Formula, Space group, System, Theory, Result, experimental value
SrSiO2(OH)2, No. 43, -, DFT-HSE06, "minimum vertical separation between the two lowest conduction bands near the CBM (HSE06, up to 5 eV) 1.39 eV", -
CsPa3O2N4, No. 164, (0001) face, r2SCAN+rVV10, electron work function 1.70 eV, -
Bi6Se, No. 166, -, r2SCAN+D4, crystallographic density D_x 9.16 g/cc; signed distance to the hull of all other phases (positive above) 13 meV/atom; electronic density of states at the Fermi level N(E_F) 0.13 per eV per atom, -
MgTcO4F, No. 15, -, DFT-HSE06, calculated electronic band gap 4.68 eV, -
Hf3N4, No. 12, -, DFT-r2SCAN, cell volume per atom 13.1 A^3/atom, Hf3N4 (I-43d): volume = 10.75 Å³/atom (diffraction)
alpha-As2Te3, C2/m, -, r2SCAN+D4, shear modulus 17 GPa; elastic modulus 41 GPa, -
Sr4Ta2O9, P-3c1, -, DFT-r2SCAN, energy of the self-trapped electron level below the conduction band edge 1.94 eV; electron self-trapping energy 0.50 eV, -
VIr4Be3, Pmmn, (100) surface, DFT-r2SCAN, specific surface energy 3.01 J/m², -
Rh3Sn4Sb3O20, No. 35, -, DFT (LDA), K_0 226 GPa, -
Co16Si15As, No. 146, -, DFT-r2SCAN, K_0 215 GPa, -
Co4IrPd4, No. 63, -, DFT-r2SCAN, maximum local magnetic moment 2.23 Bohr magnetons; magnetization 1.03 T; modulus of the electron spin polarization P(E_F) 59 %; FM stabilisation energy against the most favourable competing order 52 meV per magnetic atom, -
AgAlSnS4, No. 82, "(1 1 2) face, alternative termination", DFT-r2SCAN, specific surface energy 0.59 J/m², -